Calculated properties

formula & space group & functional & result & measured \\
\hline
L-cysteine form I (C$_{3}$H$_{7}$NO$_{2}$S) & - & DFT-HSE06 & calculated smallest direct band-gap energy E$_{g}$,dir 6.20 eV; calculated fundamental gap including spin–orbit effects 6.16 eV & optical gap = 4.68 eV (powder, UV transmission in KBr pellet) \\
CuZnSnO$_{4}$ & Imma & DFT-r2SCAN & hole effective mass along the c axis 2.8 m₀; hole eff. mass (b direction) 5.9 m₀; hole eff. mass (a direction) 6.6 m₀ & - \\
AgCoS$_{2}$ & R$\bar{3}$m & DFT-r2SCAN & E above hull 0.0 meV atom⁻¹; cohesive energy 3.78 eV atom⁻¹; ρ 5.59 g/cc & - \\
Tm$_{6}$Ni$_{2}$Sn & Immm & DFT-r2SCAN & ε$_{1}$ at 633 nm -2.1; optical dielectric constant (imaginary part, 633 nm) 19 & - \\